When Cd5MgSSe5 (R3) is calculated with DFT-PBEsol, the calculated minimum direct energy gap is 0.936 eV.

When Ba1 Nb2 O6 (No. 12) is calculated with AM05, the calculated minimum direct energy gap is 3.412 eV. In the lab, Ba1 Nb2 O6 (C2221) shows a band gap of 3.84 eV (powder, diffuse reflectance).

We ran DD-PBE0 on Mg5 S3 Se2 (No. 8) (-2.4% (001) biaxial strain) and found that its calculated minimum direct energy gap is 4.550 eV.

We ran DD-RSH-CAM on As1 Rh1 S1 (No. 198) and found that its calculated minimum direct energy gap is 2.282 eV.

We ran AM05 on Al4 P3 Sb1 (No. 38) (+1% uniaxial strain parallel to [100]) and found that its calculated minimum direct energy gap is 0.553 eV.

We ran DFT-HSE06 on Fr1 Se2 Y1 (No. 166) and found that its calculated minimum direct energy gap is 3.037 eV and its m_h* (harmonic average over directions) is 0.492 m_0.

When beta-PbO2 (No. 136) is calculated with DFT-HSE06, the calculated minimum direct energy gap is 0.487 eV.

When Na3MoO3F3 (R3) (-3% biaxial strain in the (0001) plane) is calculated with DFT-r2SCAN, the calculated minimum direct energy gap is 4.671 eV.

We ran TPSSh on Al2 Te3 (No. 9) (pressure: 1 GPa) and found that its calculated minimum direct energy gap is 2.172 eV. As measured, Al2 Te3 (hexagonal, P63mc) at ambient pressure has a band gap of 2.3 eV.

When Ba1 Bi2 Ca1 Li2 (No. 164) is calculated with r2SCANh, the calculated minimum direct energy gap is 1.369 eV.

When BSeCl (Amm2) (-1% uniaxial strain along [010]) is calculated with HSE06+D3, the calculated minimum direct energy gap is 2.897 eV, the ΔE vs. the undeformed cell is 0.142 meV per atom and the uniaxial stress (tension positive) is -0.113 GPa.

When F6 Mg1 Zn2 (No. 162) (pressure: 4 GPa) is calculated with DD-RSH-CAM, the calculated minimum direct energy gap is 12.30 eV.

When As1 In1 O3 (No. 160) is calculated with DFT-HSE06, the calculated minimum direct energy gap is 4.938 eV.

We ran TASK on hexagonal BN (+1.5% shear deformation between [0001] and [1-100]) and found that its calculated minimum direct energy gap is 6.237 eV. Experiment gives BN (hexagonal (layered), P63/mmc) a smallest direct gap of 6.42 eV (film, 300 K, photocurrent excitation spectroscopy).

We ran LC-ωPBE on N2 Se1 Zr2 (No. 164) and found that its calculated minimum direct energy gap is 7.355 eV.

When AgZn2GaS4 (I-42m) is calculated with DD-r2SCANH, the calculated minimum direct energy gap is 3.181 eV.